Q: What does r²SCAN give for monoclinic Na8Fe3S8 (C2, #5)?
A: The cell volume per atom is 21.4 Å³/atom.

Task: estimate the r2SCAN+rVV10 result for tetragonal Na5LiBi2 (P4/nmm, #129).
Answer: cell volume per atom 25.5 Å³/atom

Task: estimate the r²SCAN result for hexagonal Ru2OsCu (P-6m2, #187).
Answer: cell volume per atom 13.3 Å³/atom

Task: estimate the GGA-PBE result for monoclinic CaLa2SnO6 (P2_1/c, #14).
Answer: cell volume per atom 14.7 Å³/atom

Task: estimate the r2SCAN+D3 result for Ba2HfSe4 (Cmce).
Answer: cell volume per atom 30.8 Å³/atom

Q: What does r2SCAN+rVV10 give for tetragonal BaRh2P2 (I4/mmm, #139)?
A: The cell volume per atom is 19.6 Å³/atom.

Task: estimate the GGA-PBE result for monoclinic Mn3CoB4 (Pm, #6).
Answer: cell volume per atom 8.2 Å³/atom

Q: What does HSE give for rhombohedral TlGaO2 (R32, #155)?
A: The cell volume per atom is 15.9 Å³/atom.

Q: What does r²SCAN give for orthorhombic La3Rh3CdPb2 (Amm2, #38)?
A: The cell volume per atom is 23.8 Å³/atom.

Q: What does r²SCAN give for tetragonal Ta2NbNi9 (I4/mmm, #139)?
A: The cell volume per atom is 12.0 Å³/atom.

Q: What does r2SCAN+rVV10 give for monoclinic Ag2GeTe3 (Cc, #9)?
A: The cell volume per atom is 30.5 Å³/atom.

Task: estimate the GGA-PBE result for tetragonal LaPt3B (P4mm, #99).
Answer: cell volume per atom 17.0 Å³/atom

Q: What does r²SCAN give for orthorhombic ThMnSi2 (Cmcm, #63)?
A: The cell volume per atom is 18.6 Å³/atom.

Task: estimate the r²SCAN result for hexagonal TaMnGe (P-62m, #189).
Answer: cell volume per atom 14.9 Å³/atom

Q: What does GGA-PBE give for monoclinic Rb2LuCl5 (C2/m, #12)?
A: The cell volume per atom is 32.5 Å³/atom.

Task: estimate the r²SCAN result for tetragonal Sr5Cr4O9 (I-4m2, #119).
Answer: cell volume per atom 14.6 Å³/atom

Q: What does r2SCAN+D4 give for S4I (P21)?
A: The cell volume per atom is 31.6 Å³/atom.

Task: estimate the r2SCAN+rVV10 result for orthorhombic PbSe (Cmcm, #63).
Answer: cell volume per atom 28.4 Å³/atom
When PbSe (Fm-3m) is measured, the volume is 28.67 Å³/atom (298 K, diffraction).

Q: What does r²SCAN give for tetragonal TlCuMnS2 (P4/nmm, #129)?
A: The cell volume per atom is 21.6 Å³/atom.

Task: estimate the GGA-PBE result for rhombohedral La2Lu3P4 (R-3m, #166).
Answer: cell volume per atom 25.2 Å³/atom

Task: estimate the r2SCAN+rVV10 result for trigonal MnCrTeI (P-3m1, #164).
Answer: cell volume per atom 27.0 Å³/atom

Q: What does r2SCAN+rVV10 give for tetragonal KTlAl2Se4 (I422, #97)?
A: The cell volume per atom is 25.6 Å³/atom.

Q: What does r²SCAN give for BaBiO3 (Pm-3m)?
A: The cell volume per atom is 16.7 Å³/atom.
In the lab, BaBiO3 (C2/m) shows a volume of 16.51 Å³/atom (diffraction).

Task: estimate the r²SCAN result for tetragonal CsCr2OS2 (P4/mmm, #123).
Answer: cell volume per atom 19.8 Å³/atom